DFT results

Compound  Symmetry  System  Theory  Remark  Average volume per atom [Å³ per atom]  measured
Ru (elemental ruthenium)  -  -  LDA  -  13.0  volume 13.57 Å³/atom (diffraction)
monoclinic CaTl2Br4  C2/m  -  LDA  doubtful: it relaxed to a cell whose proportions differ from the given one's by over 8%  30.9  -
orthorhombic BaNiRuGe2  F222  -  MACE-MPA-0 (machine-learned potential)  -  21.3  -
BaAuAs  P63/mmc  -  r²SCAN  -  27.8  -
trigonal AcHgO6I  P312  (10-10) in-plane biaxial strain of +2%  r2SCAN+rVV10  -  15.8  -
tetragonal Cs2Na2OI2  I4/mmm  -  r²SCAN  -  35.2  -
hexagonal TaAl  P-6m2  -  GGA-PBEsol  -  16.8  -
rhombohedral SnHgS2  R3m  -  r²SCAN  -  26.6  -
rhombohedral SnGeSeTe  R3m  under 1 GPa  r2SCAN+SOC  -  27.2  -
B2 IrAl  -  under uniaxial strain of -0.75% in the [001] direction  r2SCAN-L  -  13.5  -
KLiMgS2  I-4m2  -  GGA-PBEsol  -  21.8  -
orthorhombic Ca5SSe4  Immm  -  PET-OMat-S (machine-learned potential)  -  25.9  -
Be2HgZnTe4  P3m1  -  r²SCAN  -  27.1  -
orthorhombic Cd2HgZnTe3S  Pmm2  -  HSE  -  30.9  -
monoclinic Zn7S2Se2Te3  C2/m  -  r²SCAN  -  20.4  -
Sc2Rh3In2  R-3m  -  r2SCAN+SOC  -  18.2  -